When WMoRuO9 (tungsten molybdenum ruthenium oxide) [P4mm, no. 99] is calculated with SevenNet-0 (machine-learned potential) (remark: without LO-TO splitting), the highest zone-center phonon frequency is 967 cm-1.
When CSi3 [P3m1, no. 156] is calculated with PBEsol (remark: without LO-TO splitting), the highest zone-center phonon frequency is 704 cm-1.
We ran SevenNet-l3i5 (machine-learned potential) on the Nb-Fe compound NbFe3 [Fm-3m, no. 225] (in the NbW3 lattice) (remark: without LO-TO splitting) and found that its highest zone-center phonon frequency is 51 cm-1.
We ran PET-OMAD-S (machine-learned potential) on HfMoS5 (hafnium molybdenum sulfide) [Pm, no. 6] (remark: without LO-TO splitting) and found that its highest zone-center phonon frequency is 408 cm-1.
When 10H-SiC [P3m1, no. 156] is calculated with PBEsol (remark: without LO-TO splitting), the highest zone-center phonon frequency is 940 cm-1. In experiments on SiC (3-layer polytype, F-43m), the highest zone-centre phonon is 795 cm⁻¹ (Raman).
When the Nb-Pt-Al compound NbPtAl2 [I-4m2, no. 119] is calculated with MACE-MPA-0 (machine-learned potential) (remark: without LO-TO splitting), the highest zone-center phonon frequency is 316 cm-1.
We ran SevenNet-l3i5 (machine-learned potential) on PtIrSi2 [P21/m] (remark: without LO-TO splitting) and found that its highest zone-center phonon frequency is 399 cm-1.
When the Co-Pt-Pd-Ni compound Co2Pt2PdNi [C2/m, no. 12] is calculated with EAM (force field) (remark: without LO-TO splitting), the highest zone-center phonon frequency is 257 cm-1.
We ran MACE-MPA-0 (machine-learned potential) on Nb4AlN5 [R-3m] (remark: without LO-TO splitting) and found that its highest zone-center phonon frequency is 680 cm-1.
We ran PET-OMat-S (machine-learned potential) on HfNbTiN3 [Imm2] (remark: without LO-TO splitting) and found that its highest zone-center phonon frequency is 589 cm-1.
We ran LDA on t-ZrO2 (under 1.5 GPa) (remark: without LO-TO splitting) and found that its highest zone-center phonon frequency is 668 cm-1. Measurements on ZrO2 (tetragonal, P42/nmc) at ambient pressure find a highest zone-centre phonon of 648 cm⁻¹ (powder, Raman spectroscopy).
We ran r2SCAN on Sc3AlN4 (scandium aluminum nitride) [P4/mmm, no. 123] (remark: without LO-TO splitting) and found that its highest zone-center phonon frequency is 773 cm-1.
When GaP (gallium phosphide) is calculated with PBEsol (remark: without LO-TO splitting), the highest zone-center phonon frequency is 357 cm-1. When it is measured, the highest zone-centre phonon is 365 cm⁻¹ (zincblende, quoted experimental phonon frequency).
When Al4SbAs3 [P3m1, no. 156] is calculated with PET-OMat-S (machine-learned potential) (remark: without LO-TO splitting), the highest zone-center phonon frequency is 360 cm-1.
We ran PET-OMAD-S (machine-learned potential) on TaNbBi2 [Imm2] (remark: without LO-TO splitting) and found that its highest zone-center phonon frequency is 216 cm-1.
When rocksalt InP [Fm-3m, no. 225] is calculated with LDA (remark: without LO-TO splitting), the highest zone-center phonon frequency is 175 cm-1. In experiments on InP (zincblende, F-43m), the highest zone-centre phonon is 308.2 cm⁻¹ (4.2 K, quoted from earlier work).